{"compound": "Ca2MgIn6", "space_group": "P-3m1, #164", "method": "DFT (PBEsol)", "lowest ω_opt(Γ) (< 0 if imaginary) [cm-1]": 38.66}
{"compound": "NbMo2", "space_group": "I4/mmm, #139", "method": "DFT-LDA", "density of electronic states g(E) within roughly 0.2 eV on either side of the Fermi level [states/eV per atom]": 0.487, "⟨v_F⟩ [10⁵ m/s]": 7.613}
{"compound": "Mg14CuAl", "space_group": "P-6m2, #187", "system": "neutral Al_Mg defect (next to 2 Cu and 10 Mg), supercell size: 48 atoms", "method": "AM05", "remark": "doubtful", "density of electronic states g(E) within roughly 0.4 eV on either side of the Fermi level [states/eV per atom]": 0.364}
{"compound": "CaSiF6", "space_group": "R-3", "system": "neutral O interstitial, 32-atom cell, from the pure elements", "method": "r2SCAN+D3(BJ)-ATM", "defect formation energy [eV]": 2.6}
{"compound": "(010)-oriented Ta4CN surface", "space_group": "C2/m, #12", "system": "film thickness 6.2 Å", "method": "r2SCAN meta-GGA", "E_surf [J/m^2]": 3.4}
{"compound": "NbS2", "space_group": "P-6m2, #187", "system": "nanosheet, 1 layer thick", "method": "r2SCAN+D3(BJ)", "heat of formation [eV/atom]": -1.2}
{"compound": "Y6Sb2As3Te", "space_group": "P-1, #2", "system": "Mn_Sb defect, 1 out of 6", "method": "DFT (PBEsol)", "density of electronic states g(E) within roughly 0.4 eV on either side of the Fermi level [states/eV per atom]": 0.350, "spin polarisation near the Fermi level [%]": -19.55, "total spin magnetic moment of the cell [μ_B]": 3.273, "max. atomic spin moment m_s [μ_B]": 3.528}
{"compound": "(001)-oriented TiNb2Ge6 surface", "space_group": "C222, #21", "system": "film thickness 20.3 Å", "method": "HISS", "computed energy band gap [eV]": 0.0}
{"compound": "(110)-oriented PdZn5 surface", "space_group": "Amm2, #38", "system": "film thickness 3.5 Å", "method": "HSE06 hybrid DFT", "computed energy band gap [eV]": 0.0}
{"compound": "(110)-oriented WIr5Al4 surface", "space_group": "P4/mmm, #123", "system": "film thickness 8.2 Å", "method": "r2SCAN meta-GGA", "electron work function [eV]": 5.1}
{"compound": "CoIn2", "space_group": "Fddd, #70", "method": "DFT (PBEsol)", "average volume per atom [Å³/atom]": 18, "experimental value": "volume 18.46 Å³/atom (diffraction)"}
{"compound": "Hf5ZrIr4Cu2", "space_group": "C2/m", "method": "r2SCAN meta-GGA", "Zr–neighbour distance averaged over the 8 closest atoms [Å]": 2.829, "Hf–neighbour distance averaged over the 8 closest atoms [Å]": 2.813}